Formula & Symmetry & System & Functional & Volume per atom [Å^3/atom] & expt. \\
\hline
AlCaIrTi & P4/nmm & -1.5% isotropic strain within the (110) plane & LAK & 17.5 & - \\
Nb4MnCrB4 & P4/m & - & hybrid DFT (HSE06) & 11.2 & - \\
CuIrNbRu & Pmmm & -1.2% isotropic strain within the (001) plane & DFT-PBEsol & 13.8 & - \\
Ta2Ni & I4/mmm & - & MS0 & 15.1 & Ta2Ni (I4/mcm): volume 15.55 Å³/atom (diffraction) \\
CuAs2O6 & P-1 & - & SevenNet-l3i5 (machine-learned potential) & 15.4 & - \\
S2Sn & P42/nmc & - & HSE06+D3(BJ) & 24.7 & - \\
CdZrF6 & P-31c & - & SevenNet-l3i5 (machine-learned potential) & 17.7 & - \\
In4GaSb2As3 & Cm & +0.5% biaxial strain in the (100) plane & DFT-PBEsol & 29.5 & - \\
Al6SSe5 & P3m1 & at 2 gigapascals & HSE06+D3 & 23.0 & - \\
HfNiSi4Zr2 & Pm & -0.75% isotropic strain within the (010) plane & DFT (r2SCAN) & 16.5 & - \\
F2HLi & R-3m & - & DFT-PBEsol & 8.5 & - \\
CuPPt5 & P4/mmm & - & DFT (r2SCAN) & 14.9 & - \\
NbO4Sr2 & I4/mmm & - & DFT (r2SCAN) & 14.6 & - \\
As3B4InN2 & R3m & - & DFT (r2SCAN) & 12.6 & - \\
FeInRh2 & P4/mmm & all spins aligned parallel & MS0 & 14.8 & - \\
Co7IrTi8 & I4/mmm & at 16 gigapascals & DFT-PBEsol & 12.1 & - \\